In the lab, CdSnP2 (I-42d) shows a band gap of 1.17 eV (chalcopyrite, 298 K, direct). When CdSnP2 chalcopyrite is calculated with HSE12, the calculated band gap Eg is 1.43 eV.
When Pb4Ta2O9 [P63/m] is calculated with r2SCANh+SOC, the calculated band gap Eg is 3.49 eV.
As measured, NbNO (P21/c) has a band gap of 2.1 eV (film). When beta-NbNO (+1.5% biaxial (010) strain at constant perpendicular cell length) is calculated with OFR2, the calculated band gap Eg is 1.75 eV.
When Zn4S3Te [P-4m2, No. 115] is calculated with HSE06, the calculated band gap Eg is 2.07 eV.
We ran SCAN0 on SrGeP2 [I-42d, No. 122] and found that its calculated band gap Eg is 2.12 eV.
We ran r2SCAN-L on YRhCuSi2 [I-4m2, No. 119] (lattice fixed to that of YAuCuSi2) and found that its calculated band gap Eg is 0.00 eV.
We ran HSE06 on MgC2 [P4_2/mnm, No. 136] (+1.6% biaxial (110) strain at constant perpendicular cell length) and found that its calculated band gap Eg is 3.90 eV.
When Pb3Zn2STe4 [Cm, No. 8] is calculated with HSE06, the calculated band gap Eg is 1.36 eV.
We ran HSE06 on Ta3RhPt2 [P4/mmm] and found that its calculated band gap Eg is 0.00 eV.
When SrNiAuGa [R3m, No. 160] is calculated with LDA (VWN), the calculated band gap Eg is 0.00 eV.
In experiments on unstrained ZnTe (F-43m), the band gap is 2.2 eV (approximate). We ran DD-r2SCANH on ZnTe [P6422] (+2.4% biaxial strain in the (11-20) plane, other dimensions held) and found that its calculated band gap Eg is 1.20 eV.
We ran vdW-DF-cx on Si3GeTe4I4 [P1] and found that its calculated band gap Eg is 0.72 eV.
We ran HSE06 on K2ZnCdSTe2 [Cm] and found that its calculated band gap Eg is 2.49 eV.
When PtSeO4 [I-4, No. 82] is calculated with TM, the calculated band gap Eg is 1.24 eV.
When NbFePt2 [P4/mmm, No. 123] is calculated with r2SCAN, the calculated band gap Eg is 0.00 eV.
When HfNbSn [I4mm] is calculated with HSE06, the calculated band gap Eg is 0.00 eV.
When Zn7S2Se3Te2 [R3m] is calculated with HSE12s, the calculated band gap Eg is 1.35 eV.
We ran GLLB-SC on Al4SiGe3P4 [Cm, No. 8] ((001)-plane biaxial strain: -2%) and found that its calculated band gap Eg is 0.94 eV.
Experimentally, SiAs (C2/m) at ambient pressure has a band gap of 1.45 eV (powder, diffuse reflectance). We ran HSE06+D3(BJ) on monoclinic SiAs [C2/m] (at 6 GPa) and found that its calculated band gap Eg is 0.50 eV.
We ran r2SCAN on Ti3Ru3C2N4 [P3m1, No. 156] and found that its calculated band gap Eg is 0.00 eV.
When NaLiSe [F-43m, No. 216] is calculated with sX-LDA, the calculated band gap Eg is 2.99 eV.
We ran PBEsol on Ir6Zn3Zr2Al [Immm, No. 71] and found that its calculated band gap Eg is 0.00 eV.
Measurements on unstrained RuSi (P213) find a band gap of 0.26 eV (electrical transport). We ran r2SCAN on B2 RuSi (-3.6% [111] uniaxial strain) and found that its calculated band gap Eg is 0.00 eV.
We ran r2SCAN0 on AgHg2AlTe4 [I-42m, No. 121] (at 3 GPa) and found that its calculated band gap Eg is 2.00 eV.